Simulation summary

TaAl5 (R-3c), uniaxial [0001] strain of +2.25%, laterally clamped / GGA-PBEsol (remark: doubtful) / strain energy per atom 6.620 meV atom⁻¹
SiC3 (P-4m2), +4.5% biaxial strain parallel to (001), zero out-of-plane strain / GGA-PBEsol / computed smallest direct gap 1.529 eV
TaNbC2 (P4/mmm), constrained to the TaNbN2 lattice / r²SCAN / ⟨vF⟩ 9.235 10⁵ m/s
Au2HgSiTe4 (I-42m) / SevenNet-0 (machine-learned potential) / volume 32 Å³ per atom
YZrTaV (Pmm2) / GGA-PBE / volume 21 Å³ per atom
SnPb3TeSe3 (Cm) / GGA-PBEsol (remark: without LO-TO splitting) / top zone-centre optical mode 105 cm⁻¹
Ni4In5Ga3 (P-43m), constrained to the Pt4In5Ga3 lattice / LDA (remark: doubtful) / DOS within ~0.4 eV of EF 0.504 states/eV per atom
NbNi9Al2 (P4/mmm), uniaxial [100] strain of +1.5%, laterally clamped / PW91 (remark: doubtful) / DOS within ~0.4 eV of EF 0.505 states/eV per atom
PbSnHfZrO6 (F-43m) / GGA-PBEsol / effective mass of electrons 0.25 mₑ
HfSi2O6 (C2) / r²SCAN / computed energy band gap 5.8 eV
KBiGe2O6 (I-42m) / r²SCAN / effective mass of electrons 0.42 mₑ
Co3PtGeSi3 (R3) / PET-OMat-S (machine-learned potential) / bulk modulus B0 192 GPa
Bi2WO6 (Aea2), uniaxial [001] strain of +1.6% / HSE06@PBE / computed energy band gap 3.5 eV
WMoGeSi3 (Amm2) / GGA-PBE (remark: doubtful) / DOS within ~0.2 eV of EF 0.113 states/eV per atom
hexagonal-diamond Ge, strained +2.4% in shear between [11-20] and [0001] / GGA-PBE / strain energy per atom 1.531 meV atom⁻¹ / τ 0.853 GPa
BaPtGe (P213) / PET-OMAD-S (machine-learned potential) / heat of formation -0.9 eV per atom
L12 YPd3 (Pm-3m) / AM05 / volume 17 Å³ per atom [measured: volume = 16.83 Å³/atom (diffraction)]
Ge2S2TeSe, freestanding sheet / r²SCAN / DOS within ~0.2 eV of EF 0.279 states/eV per atom
NaAlSi (P4/nmm), under biaxial strain of +2.25% in the (001) plane / GGA-PBEsol / lowest optical-branch frequency at the BZ center (negative for an imaginary mode) 106.2 cm⁻¹
Y3Au4 (R-3), constrained to the Y3Pd4 lattice / r²SCAN / DOS within ~0.4 eV of EF 0.543 states/eV per atom
ZrHfN2 (P-6m2) / GGA-PBE / mass per unit volume 10.35 g/cm^3 / avg. NN distance rNN 2.282 Å / cell length a 3.174 Å / lattice constant c 5.477 Å / mean Hf-site bond distance (CN = 6) 2.276 Å
L10 CoPt (P4/mmm), at 6 GPa / MEAM (force field) / volume 13 Å³ per atom [measured: CoPt (P4/mmm) at ambient pressure: volume = 13.34 Å³/atom (diffraction)]
rock-salt SrTe / GGA-PBEsol / volume 36 Å³ per atom
Ge4SnSiN8 (R3m), +1% biaxial strain in the (0001) plane / HSE06+D3(BJ) / computed energy band gap 2.8 eV
CdZnSe2 (P3m1), uniaxial [1-100] strain of -2% / GLLB-SC / computed smallest direct gap 1.522 eV [measured: unstrained CdZnSe2 (alloy, F-43m): band gap = 2.1 eV (experimental value quoted from Adachi's 2009 compilation)]
Al2CTe (R3m) / r²SCAN / volume 19 Å³ per atom
Co3Cu4Al (P3m1) / revPBE / magnetic moment 0.6 μB/atom
CuGe2SnO5 (P3m1), under biaxial strain of +1.5% in the (0001) plane / rev-vdW-DF2 / cell length a 3.221 Å / lattice constant c 14.90 Å / mass per unit volume 5.053 g/cm^3 / avg. NN distance rNN 2.037 Å / shortest O nearest-neighbour distance 1.861 Å / distance from O to its farthest first-shell neighbor 2.131 Å
C15 ZrMo2 (Fd-3m) / MACE-MPA-0 (machine-learned potential) / heat of formation -0.1 eV per atom [measured: formation enthalpy = -17.4 kJ/mol (powder, high-temperature direct synthesis calorimetry)]
YNbO4 (Cmmm) / r²SCAN / effective mass of electrons 0.89 mₑ
SiGe (Imm2), -0.5% biaxial strain in the (010) plane / GGA-PBEsol / distance from Si to its farthest first-shell neighbor 2.399 Å / relative change in the (010) interplanar spacing 0.245 %
Al3Ga3WO12 (R3) / PET-OMAD-S (machine-learned potential) (remark: without LO-TO splitting) / top zone-centre optical mode 860 cm⁻¹